Benchmark for Zr3Al3C5 (P63/mmc)

Shear modulus: calculated: LDA 167 GPa; r²SCAN+rVV10 167 GPa; r2SCAN 166 GPa; PBEsol 161 GPa | experiment: 157 GPa (ceramic)
Young's modulus: calculated: LDA 399 GPa; PBEsol 382 GPa; r²SCAN+rVV10 396 GPa; r2SCAN 392 GPa | experiment: 374 GPa (ceramic)
Band gap: calculated: revPBE 0.00 eV; r²SCAN+SOC 0.00 eV; PBE 0.00 eV; MS2 0.00 eV; LDA 0.00 eV; SCAN 0.00 eV; PBEsol 0.00 eV; HSE06 0.00 eV; LAK 0.00 eV; rSCAN 0.00 eV; r2SCAN 0.00 eV; r²SCAN+rVV10 0.00 eV; revTPSS 0.00 eV; PW91 0.00 eV | experiment: 0 eV (metallic, no gap)
Bulk modulus: calculated: LDA 215 GPa; PBEsol 206 GPa; r²SCAN+rVV10 208 GPa; r2SCAN 206 GPa | experiment: 202 GPa (ceramic)
Density: calculated: r²SCAN+rVV10 5.15 g/cm³; r2SCAN 5.132 g/cm³; PBE 5.098 g/cm³; PBEsol 5.21 g/cm³; LDA 5.32 g/cm³ | experiment: 5.02 g/cm³ (ceramic)
Lattice constant c: calculated: PBE 27.69 Å; PBEsol 27.46 Å; r2SCAN 27.63 Å | experiment: 27.642 Å (powder, X-ray diffraction)
Lattice constant a: calculated: PBE 3.356 Å; r2SCAN 3.348 Å; PBEsol 3.334 Å | experiment: 3.347 Å (powder, X-ray diffraction)